Computed values

| crystal | space group | method | atomic volume [Å³/atom] | observed |
|---|---|---|---|---|
| tetragonal LaSbTe | P4/nmm | GGA-PBEsol | 30.1 | - |
| ferroelectric lithium niobate | - | MACE-MPA-0 (machine-learned potential) | 11.2 | volume 10.62 Å³/atom (293 K, diffraction) |
| cubic Co2CuS4 | Fd-3m | r²SCAN | 15.0 | volume 15.14 Å³/atom (diffraction) |
| Cu12AlZnBi2 | P-6m2 | GGA-PBEsol | 13.7 | - |
| cubic CdGe2HgV12 | Fm-3 | GGA-PBEsol | 13.9 | - |
| cubic hafnium oxysulfide (HfOS) | P213 | GGA-PBEsol | 14.9 | - |
| hexagonal AlBNP | P-6m2 | LDA | 14.0 | - |
| tetragonal ClCsI2Pb | P4/mmm | PET-OMAD-S (machine-learned potential) | 44.0 | - |
| tetragonal MgSc | P4/mmm | PET-MAD-S 1.6 (machine-learned potential) | 23.4 | - |
| trigonal Ga3InN6Y2 | P31m | GGA-PBEsol | 14.1 | - |
| Ta2Ag3W3 | R-3m | GGA-PBE | 17.0 | - |
| monoclinic Pt2Se6Sn | C2/m | PBE+D3(BJ) | 21.5 | - |
| trigonal B3In2Sc9Sn | P-3m1 | GGA-PBEsol | 19.8 | - |
| Pb3SSeTe | I4mm | SevenNet-l3i5 (machine-learned potential) | 31.4 | - |
| Na2TiMoO6 | R3 | GGA-PBEsol | 11.2 | - |
| Mo2CoS4 | C2/m | r²SCAN | 15.2 | volume 15.82 Å³/atom (diffraction) |
| hexagonal CdFPZn | P-6m2 | PET-MAD-S 1.6 (machine-learned potential) | 18.5 | - |
| monoclinic ordered Sb2Se1.5Te1.5 | C2/m | GGA-PBE | 32.0 | - |
| LuSi2NbO8 | I-4m2 | GGA-PBE | 11.1 | - |
| tetragonal BrCaPSr | P4/mmm | PET-OMAD-S+D3(BJ) (machine-learned potential) | 26.0 | - |
| monoclinic Bi2SSb2SeTe4 | Cm | GGA-PBEsol | 30.5 | - |
| cubic selenium (Se) | Pm-3m | GGA-PBEsol | 21.7 | Se (P21/c): volume 30.13 Å³/atom (diffraction) |
| sapphire (alumina) | - | LDA | 8.4 | volume 8.47 Å³/atom (diffraction) |
| monoclinic Br11ClCs4Pb4 | Pm | LDA | 33.9 | - |
| orthorhombic AlAsNi2 | Pmc21 | MACE-MPA-0 (machine-learned potential) | 13.7 | - |
| triclinic Cu2SSnTe3Zn | P1 | rev-vdW-DF2 | 27.4 | - |
| molybdenum trioxide-II | - | LDA | 11.8 | MoO3 (Pnma): volume 12.69 Å³/atom (diffraction) |
| tetragonal INdO | P4/nmm | PBE+D3(BJ) | 24.3 | - |
| cubic Pt3Rh | Pm-3m | PET-OMAD-S (machine-learned potential) | 14.6 | - |
| cubic CGaLi | F-43m | r²SCAN+D3(BJ) | 10.1 | - |
| CoNiAl2 | I4/mmm | EAM (force field) | 11.5 | - |
| orthorhombic HfN8Ti6Zr | Amm2 | revPBE | 10.5 | - |